Crystal  Symmetry  System  Functional  Remark  Result  measured
B1 VC  -  ε_biax = +2% in the (001) plane  rev-vdW-DF2  without LO-TO splitting  highest zone-center phonon 576 cm-1  -
LiScF4  R-3m  -  SevenNet-0 (machine-learned potential)  -  lowest optical phonon at the zone centre (negative if imaginary) -160.1 cm⁻¹  -
W2V2S7Se  Pm  -  optB88-vdW  doubtful: it includes the strain energy of another functional's geometry  formation energy -0.99 eV/atom  -
wurtzite GaN  -  -  DFT (PBE)  -  shear modulus (Hill average) 104.5 GPa; Young's modulus (Hill average) 260.3 GPa; elastic constant C11 323.1 GPa; elastic constant C12 111.2 GPa; elastic constant C13 77.90 GPa  shear modulus 123 GPa (isotropic average of measured elastic constants), Young's modulus 308 GPa (single crystal), C11 390 GPa (298 K), C12 145 GPa (single crystal, 300 K), C13 110 GPa (wurtzite, 298 K)
Ge5Sn  I-4m2  +1.5% [001] uniaxial strain, lateral dimensions fixed  DFT-LDA  -  density of states within about 0.2 eV of the Fermi level 0.055 states/eV per atom; energy relative to the unstrained cell 1.730 meV/atom; uniaxial stress, positive in tension 1.524 GPa  -
m-ZrO2  -  -  SevenNet-0+D3(BJ) (machine-learned potential)  -  energy relative to the fluorite structure -49.34 meV/atom  -
ordered In0.4Ga0.6As  C2  -  PBE+D3  -  volume 25.9 Å³/atom  -
In2AlGaSe6  P1  -  PBE0@PBE  -  theoretical smallest direct gap 2.379 eV  -
CrNbTe2O10  P4  -  LAK  -  density of states within about 0.4 eV of the Fermi level 0.169 states/eV per atom  -
Mg6SeTe5  P3m1  sheared by +5.4% between the [1-100] and [0001] axes  DFT (PBE)  -  energy relative to the unstrained cell 3.326 meV/atom; shear stress 0.596 GPa  -
Au2Cl3  R-3c  -  DFT-LDA  -  density of states within about 0.2 eV of the Fermi level 0.858 states/eV per atom  -
ordered In0.5Al0.5As  P-3m1  in the unit cell of GaAlAs2  r2SCAN meta-GGA  -  mean distance to the nearest neighbour 2.610 Å; mean distance from the In site to its 6 nearest neighbours 2.751 Å  -